Computed values

Task: estimate the LAK result for AgAlCuPd in F-43m, cubic.
Answer: electronic density of states near the Fermi level (within about 0.2 eV) 0.322 states/eV per atom and average Fermi velocity 11.17 10⁵ m/s

Experimentally, unstrained Sb2SeTe2 (R-3m) has a volume of 30.32 Å³/atom (302 K, diffraction).
Task: estimate the PBE+D3(BJ) result for tetradymite-type Sb2SeTe2 in R-3m (+1.5% biaxial strain in the (0001) plane).
Answer: atomic volume 30.1 A^3/atom